{"compound": "InAl₂P₃", "space_group": "P3m1", "system": "2 GPa", "method": "PBE", "ε_s": 11.2}
{"compound": "MnFePdNi5", "space_group": "Amm2", "method": "PET-OMat-S (machine-learned potential)", "B_0 [GPa]": 172}
{"compound": "La₂ScTl₉", "space_group": "P3̄m1", "method": "LDA", "remark": "doubtful: it includes the strain energy of another functional's geometry", "formation energy from the elements [eV per atom]": -0.36}
{"compound": "Hf₃TiO₈", "space_group": "I4̄2m", "system": "16 GPa", "method": "PBEsol", "lattice parameter a [Å]": 4.904, "cell length c [Å]": 10.03, "density ρ [g/cm³]": 9.792, "average nearest-neighbor distance ⟨d_NN⟩ [Å]": 1.954, "shortest O–neighbor distance in the first coordination shell [Å]": 1.844, "maximum first-shell O–neighbour separation r_max [Å]": 2.120}
{"compound": "HfGe₂SiO₈", "space_group": "P3", "method": "PBE", "mean atomic volume [Å^3/atom]": 19.3}
{"compound": "Hf₅SnN₆", "space_group": "C2/m", "method": "PET-OMat-S (machine-learned potential)", "formation energy from the elements [eV per atom]": -1.30}
{"compound": "BeZnSeTe", "space_group": "P3m1", "system": "under biaxial strain of -1.5% in the (0001) plane", "method": "PBEsol", "reciprocal of the direction-averaged inverse hole effective mass [m_e]": 0.287, "E_strain [meV/atom]": 4.393, "average in-plane stress (tensile positive) [GPa]": -1.957}
{"compound": "InScAl₂N₄", "space_group": "Pm", "system": "fixed InGaAl₂N₄ cell", "method": "PBEsol", "average nearest-neighbor distance ⟨d_NN⟩ [Å]": 1.914, "mean distance between the scandium site and the 4 closest atoms [Å]": 2.056}
{"compound": "GeCSi₂O₈", "space_group": "P3", "method": "PBE", "mean atomic volume [Å^3/atom]": 14.1}
{"compound": "MoTe₂ (molybdenum(IV) telluride)", "system": "free-standing 2D crystal, uniaxially strained in-plane by +0.8%, normal to a shortest lattice vector", "method": "PBEsol", "average nearest-neighbor distance ⟨d_NN⟩ [Å]": 2.706, "thickness d from the bottommost to the topmost atom [Å]": 3.603, "shortest Mo–neighbor distance in the first coordination shell [Å]": 2.706, "maximum first-shell Mo–neighbour separation r_max [Å]": 2.712, "resulting in-plane strain in the transverse direction [%]": -0.163}
{"compound": "Na₂Mg₂CS", "space_group": "P4mm", "system": "under biaxial strain of +0.75% in the (001) plane", "method": "PBEsol", "lattice parameter a [Å]": 4.113, "cell length c [Å]": 6.436, "density ρ [g/cm³]": 2.115, "average nearest-neighbor distance ⟨d_NN⟩ [Å]": 2.446, "shortest Na–neighbor distance in the first coordination shell [Å]": 2.646, "maximum first-shell Na–neighbour separation r_max [Å]": 3.237}
{"compound": "double perovskite strontium copper tellurate", "system": "under biaxial strain of +0.8% in the (001) plane", "method": "PBEsol", "total magnetic moment per atom [μB per atom]": 0.10}
{"compound": "GaBP₂", "space_group": "P3m1", "system": "under biaxial strain of +1% in the (0001) plane", "method": "GW (G0W0@PBEsol)", "theoretical energy band gap [eV]": 1.08}
{"compound": "W₅Mo₂N₇", "space_group": "P6̄m2", "system": "4 GPa", "method": "r2SCAN", "ΔV/V [%]": -1.031}
{"compound": "WMoS₂Te₂", "space_group": "P6̄m2", "method": "MACE-MPA-0+D3(BJ) (machine-learned potential)", "remark": "without LO-TO splitting", "top zone-centre optical mode [cm-1]": 404}
{"compound": "Sn₃ZnO₄", "space_group": "Pmm2", "system": "under biaxial strain of +2% in the (001) plane", "method": "PBE+D3", "mean atomic volume [Å^3/atom]": 18.4}
{"compound": "CuSbOSe", "space_group": "R3m", "system": "8 GPa", "method": "GW (G0W0@PBE)", "theoretical direct gap E_g,dir [eV]": 1.568}
{"compound": "TiMoN₂", "space_group": "P6̄", "system": "under biaxial strain of -0.8% in the (0001) plane", "method": "r2SCAN", "out-of-plane strain normal to (0001) [%]": 0.441}
{"compound": "8H-carborundum", "space_group": "P6₃mc", "system": "input structure: variant 1 in space group P63mc", "method": "PET-OMat-S (machine-learned potential)", "mean atomic volume [Å^3/atom]": 10.5, "observed": "volume 10.34 Å³/atom (8-layer polytype, diffraction)"}
{"compound": "Ge₄SSe₃", "space_group": "Pm", "system": "+1% strain along [010], no Poisson relaxation", "method": "rev-vdW-DF2", "average nearest-neighbor distance ⟨d_NN⟩ [Å]": 2.540, "shortest S–neighbor distance in the first coordination shell [Å]": 2.429, "maximum first-shell S–neighbour separation r_max [Å]": 2.516}
{"compound": "Ba3AsPO8", "space_group": "R3m", "method": "GLLB-SC", "remark": "doubtful", "reciprocal of the direction-averaged inverse hole effective mass [m_e]": 2.865}
{"compound": "BiNbO₄ (bismuth orthoniobate)", "space_group": "Cmmm", "method": "mBJ", "conduction-band effective mass [m_e]": 0.71}
{"compound": "chalcopyrite CuGaSe2", "space_group": "I-42d", "method": "PBE0", "theoretical energy band gap [eV]": 1.97, "observed": "band gap 1.7 eV (chalcopyrite, 298 K)"}
{"compound": "CoAg", "space_group": "P6̄m2", "method": "WC", "density of states within about 0.2 eV of the Fermi energy [states/eV per atom]": 1.177, "Fermi velocity averaged over the Fermi surface [10⁵ m/s]": 2.998, "DOS spin polarization near E_F [%]": -74.27, "highest spin moment of any atom [Bohr magnetons]": 1.777}
{"compound": "Na₂TaNbO₆", "space_group": "R3", "method": "AM05", "conduction-band effective mass [m_e]": 0.72}
{"compound": "TiSe₂ (titanium(IV) selenide)", "system": "free-standing 2D crystal, biaxial in-plane strain ε = +1%", "method": "PBEsol", "WF [eV]": 5.39}
{"compound": "InBNSb", "space_group": "P3m1", "system": "+2.4% biaxial strain in the (0001) plane, other dimensions held", "method": "LDA", "density of states within about 0.2 eV of the Fermi energy [states/eV per atom]": 0.134, "E_strain [meV/atom]": 13.68, "average in-plane stress (tensile positive) [GPa]": 5.503}
{"compound": "Co₃Fe₂O₆", "space_group": "Pnnm", "method": "PBE+U", "total magnetic moment per atom [μB per atom]": 0.00}
{"compound": "BiRuFe₂O₆", "space_group": "R3", "method": "WC", "remark": "doubtful: it includes the strain energy of another functional's geometry", "formation energy from the elements [eV per atom]": -1.10}
{"compound": "Cs₂PtH₆", "space_group": "Fm3̄m", "method": "vdW-DF", "ν_VRH": 0.325, "polycrystalline longitudinal elastic wave velocity v_l [km s⁻¹]": 2.287, "speed of sound (shear waves, polycrystal) [km s⁻¹]": 1.163, "θ_D from elastic constants [K]": 140.6}
{"compound": "Co₂FeCd", "space_group": "Fm3̄m", "system": "fixed Co₂FeAl cell", "method": "PBE", "average nearest-neighbor distance ⟨d_NN⟩ [Å]": 2.467, "mean distance between the cadmium site and the 8 closest atoms [Å]": 2.467}
{"compound": "ScTaO4", "space_group": "P-4m2", "method": "LAK", "mean atomic volume [Å^3/atom]": 10.8}